Simulation summary

When Ge₉SnSi₂ (space group Cm) (+4.5% uniaxial deformation along [010]) is calculated with r2SCAN, the atomic volume is 23.9 Å³ per atom.
We ran MACE-MPA-0 (machine-learned potential) on α-GeTe and found that its atomic volume is 28.6 Å³ per atom. In the lab, GeTe (Fm-3m) shows a volume of 27.27 Å³/atom (diffraction).
When BaAgMn₂F₇ (space group Imma) is calculated with PBE+U, the atomic volume is 16.2 Å³ per atom.
When Mg₃SiGe₂N₆ (space group P31c) is calculated with PBEsol, the atomic volume is 11.6 Å³ per atom.
We ran LDA on rock-salt PbTe (space group Fm3̄m) (biaxially strained by +2.4% in the (111) plane) and found that its atomic volume is 33.3 Å³ per atom. When unstrained PbTe (Fm-3m) is measured, the volume is 33.73 Å³/atom (diffraction).
When ordered In₀.₂₅Al₀.₇₅N (space group Cm) (-1% uniaxial deformation along [001]) is calculated with PET-OMAD-S (machine-learned potential), the atomic volume is 11.6 Å³ per atom.
When BaAlBO₃F₂ (space group P6̄2c) (-1.5% uniaxial deformation along [0001]) is calculated with PET-OMAD-S+D3(BJ) (machine-learned potential), the atomic volume is 11.5 Å³ per atom. As measured, unstrained BaAlBO3F2 (P63/m) has a volume of 12.12 Å³/atom (diffraction).
We ran AM05 on β-SiC and found that its atomic volume is 10.4 Å³ per atom. Measurements on it find a volume of 10.35 Å³/atom (diffraction).
When half-Heusler LuPtBi (space group F4̄3m) is calculated with PBEsol, the atomic volume is 23.7 Å³ per atom.
We ran MACE-MPA-0 (machine-learned potential) on AgAu2Sn (space group Pmm2) and found that its atomic volume is 19.6 Å³ per atom.
When Ge2Sb2Se5 (space group Cm) is calculated with PET-OMAD-S (machine-learned potential), the atomic volume is 25.2 Å³ per atom.
When ScTiN₂ (space group Pmmn) (+2% uniaxial deformation along [010]) is calculated with PET-MAD-S 1.6 (machine-learned potential), the atomic volume is 10.5 Å³ per atom.